Simulation summary

Task: estimate the PBE0 result for zinc blende ZnSe.
Answer: computed energy band gap 2.84 eV
In the lab, it shows a band gap of 2.7 eV (p-type).

Q: What does PBE give for monoclinic Bi5Sb3Te12 (#6)?
A: The computed energy band gap is 0.58 eV.

Q: What does GW (G0W0 from PBEsol) give for hexagonal GaAl2N3 (#186)?
A: The computed energy band gap is 4.67 eV.
Experiment gives GaAl2N3 (alloy, P63mc) a band gap of 4.87 eV (film, optical transmittance and reflectance).

Q: What does HSE06 give for AlN (F-43m) (+0.8% biaxial strain in the (001) plane)?
A: The computed energy band gap is 4.44 eV.
In the lab, unstrained AlN (zincblende, F-43m) shows a band gap of 5.34 eV.

Q: What does RPBE give for tetragonal Sr2HfSnO6 (#87)?
A: The computed energy band gap is 4.37 eV.

Q: What does r2SCAN give for orthorhombic InAl2As3 (#44)?
A: The computed energy band gap is 1.63 eV.

Task: estimate the HSE06@PBE result for orthorhombic AgLiTa2O6 (#65).
Answer: computed energy band gap 3.52 eV

Q: What does HSEsol give for monoclinic In5GaAs6 (#8)?
A: The computed energy band gap is 0.17 eV.

Q: What does r2SCAN give for tetragonal Hf2GeSiTe2 (#115) (+1% biaxial strain parallel to (001)) (remark: doubtful: it relaxed to a cell whose proportions differ from the given one's by over 8%)?
A: The computed energy band gap is 0.00 eV.

Q: What does RPBE give for hexagonal CdHgTe2 (#187) (under 1 GPa pressure)?
A: The computed energy band gap is 0.00 eV.

Q: What does HSE06 give for hexagonal K5CuSe3 (#189) (in the K5NaSe3 lattice)?
A: The computed energy band gap is 1.57 eV.

Q: What does PBE give for monoclinic ZrSiN2O (#9) (in the TiSiN2O lattice)?
A: The computed energy band gap is 3.52 eV.

Q: What does PBEsol give for trigonal AuNiPdIn (#156)?
A: The computed energy band gap is 0.00 eV.

Q: What does PBE+D3 give for trigonal Ga4Al4P7As (#156) (uniaxial strain ∥ [0001]: -0.5%)?
A: The computed energy band gap is 1.21 eV.

Task: estimate the WC result for rock salt LaP (+2.4% shear, axes [110] and [001]).
Answer: computed energy band gap 0.00 eV

Q: What does WC give for tetragonal HfTiO4 (#141)?
A: The computed energy band gap is 3.60 eV.
Experiment gives HfTiO4 (orthorhombic, Pbcn) an optical gap of 3.42 eV (film, as deposited, indirect allowed transition, XPS Hf:Ti 0.48:0.52, optical absorption).